Calculated properties

CdS [P3m1] / PBE / mean atomic volume 26.0 Å3/atom [expt.: CdS (F-43m): volume 24.81 Å³/atom (diffraction)]
MoGe2 [Pnma] / SevenNet-0 (machine-learned potential) / mean atomic volume 16.1 Å3/atom [expt.: volume 15.65 Å³/atom (diffraction)]
WZrS₂Te₂ [P6̄m2] / LDA / mean atomic volume 21.2 Å3/atom
AuBiAsBr [R3m] / PBE+D3(BJ) / mean atomic volume 27.0 Å3/atom
cubic BaZrO₃ [Pm3̄m] / LAK / mean atomic volume 15.2 Å3/atom [expt.: volume 14.73 Å³/atom (diffraction)]
Zn2SiO4 [I-42d], +2.4% uniaxial strain along [001] / PBE / mean atomic volume 11.7 Å3/atom [expt.: unstrained Zn2SiO4 (R-3): volume 12.46 Å³/atom (diffraction)]
Sr₂LuMn₃O₇ [Pmmm] / PBE+U / mean atomic volume 13.6 Å3/atom
Ba₂TiSnO₆ [P4/mmm] / PET-MAD-S 1.6+D3(BJ) (machine-learned potential) / mean atomic volume 13.3 Å3/atom